DFT results

PBEsol gives ordered MgSe₀.₅Te₀.₅ in I4̄2d, no. 122 ((001) biaxial strain, ε = +2.4%) (remark: without LO-TO splitting) an ω_max(Γ) of 288 1/cm. r2SCAN gives HfWSe4 in C2/m a near-Fermi-level density of states (DOS, window half-width ≈ 0.2 eV) of 0.524 states/eV per atom. MACE-MPA-0 (machine-learned potential) gives Ca₂SnSe₂S in Imm2, no. 44 a G_Hill of 27.01 GPa, an isotropic Young's modulus in the Voigt–Reuss–Hill (VRH) scheme of 68.49 GPa, a Poisson's ratio (Voigt–Reuss–Hill average) of 0.268, a longitudinal wave velocity of the polycrystalline aggregate of 4.569 km/s, a S-wave velocity of the polycrystalline material of 2.573 km/s and a Debye characteristic temperature from elastic data of 286.3 K. LDA gives InSb-IV in Cmcm, no. 63 a near-Fermi-level density of states (DOS, window half-width ≈ 0.4 eV) of 0.382 states/eV per atom. HSE06+D3 gives Al2TeS4 in C2/m a calculated min. direct gap of 2.668 eV. HSE06 gives FeIr2Rh in I-4m2 (at 6 GPa) a V/N of 13.4 Å³ per atom. PBEsol predicts that Hf2Zr3NbN6 in P-62m has a near-Fermi-level density of states (DOS, window half-width ≈ 0.4 eV) of 0.317 states/eV per atom, a G_Hill of 160.9 GPa, an isotropic Young's modulus in the Voigt–Reuss–Hill (VRH) scheme of 405.1 GPa, an elastic stiffness constant C11 of 529.8 GPa, an elastic stiffness constant C12 of 154.0 GPa and an elastic stiffness constant C13 of 147.8 GPa. r²SCAN+D3(BJ)-ATM predicts that CaAg₂ in Imma, no. 74 ((010) biaxial strain, ε = +3%) has a V/N of 23.4 Å³ per atom. When unstrained CaAg2 (Imma) is measured, the volume is 23.05 Å³/atom (diffraction). DD-RSH-CAM predicts that Rb₂SeBr₄ in I4/mmm, no. 139 ((110) biaxial strain, ε = +2%) has a calculated VBM–CBM gap of 4.39 eV. TM predicts that CsCl-type PdAl (under +3.38% shear between [110] and [001]) has a near-Fermi-level density of states (DOS, window half-width ≈ 0.2 eV) of 0.319 states/eV per atom, an average electron speed at the Fermi level of 10.20 10⁵ m/s, an E(ε) − E(0) of 5.001 meV per atom and a shearing stress of 3.448 GPa. r2SCAN gives Sc2MnRu2Sn in C2/m an avg. distance from Mn to its 8 NNs of 2.818 Å. r2SCAN gives ordered Mg₀.₂₅Hg₀.₁₂₅Zn₀.₆₂₅S in P3m1, no. 156 a wavenumber of the lowest-lying optical phonon at the Brillouin zone centre (negative if imaginary) of 20.88 1/cm. TASK gives Cd2SeTe in R3m (-1% uniaxial strain along [0001]) a calculated VBM–CBM gap of 1.49 eV. HSE06 predicts that PbHfO₃ in R3m, no. 160 (-2.25% equibiaxial strain in (0001), other strain components zero) has a calculated min. direct gap of 4.073 eV, an E(ε) − E(0) of 18.46 meV per atom and a mean biaxial stress (tension positive) of -9.412 GPa. Measurements on unstrained PbHfO3 (perovskite, Pbam) find a band gap of 3.4 eV (optical measurement). r²SCAN+rVV10 gives CoSnSi in F4̄3m, no. 216 (cell parameters taken from CoAlSi) a total magnetic moment per atom of 0.00 μ_B/atom. r2SCAN predicts that HfPtAl in P63/mmc (on the lattice of TiPtAl) (remark: without LO-TO splitting) has an ω_max(Γ) of 367 1/cm. HSE06 predicts that NiPt3Co4 in C222 (remark: doubtful: the cell isn't fully relaxed) has a V/N of 13.6 Å³ per atom. vdW-DF3-opt1 predicts that Nb₂Cu in P4/nmm, no. 129 has a V/N of 15.8 Å³ per atom. SCAN+rVV10 gives stibnite (Sb₂S₃) a calculated VBM–CBM gap of 1.39 eV. Experimentally, it has a band gap of 1.72 eV (orthorhombic, 298 K, direct). MACE-MPA-0 (machine-learned potential) gives PbSc₂SnO₆ in R3, no. 146 a wavenumber of the lowest-lying optical phonon at the Brillouin zone centre (negative if imaginary) of 80.93 1/cm. PET-OMat-S (machine-learned potential) gives ordered PbS₀.₂₅Se₀.₅Te₀.₂₅ in P2/m, no. 10 ((001) biaxial strain, ε = -0.8%) a V/N of 30.4 Å³ per atom. PBEsol predicts that CeCuOS in P4/nmm, no. 129 has a near-Fermi-level density of states (DOS, window half-width ≈ 0.2 eV) of 1.543 states/eV per atom, an electron spin polarization in an energy window around EF of 94.99 % and a maximum spin magnetic moment on a single atom of 0.776 μ_B. SevenNet-0 (machine-learned potential) predicts that Ag₂ZnPbS₄ in I4̄, no. 82 has an elastic stiffness constant C44 of 9.17 GPa, a Poisson's ratio (Voigt–Reuss–Hill average) of 0.443, a longitudinal wave velocity of the polycrystalline aggregate of 3.479 km/s, a S-wave velocity of the polycrystalline material of 1.116 km/s and a Debye characteristic temperature from elastic data of 130.5 K. HSE06+BSE gives CsO3Br in R3m a binding energy Eb of the lowest-energy direct exciton of 2.319 eV, an energy of the first bright exciton of 3.863 eV and a BSE refractive index at 589 nm of 1.772. Experimentally, CsO3Br (R3m) has a refractive index of 1.684 (powder, at 589 nm, in the basal plane, grain immersion in white light).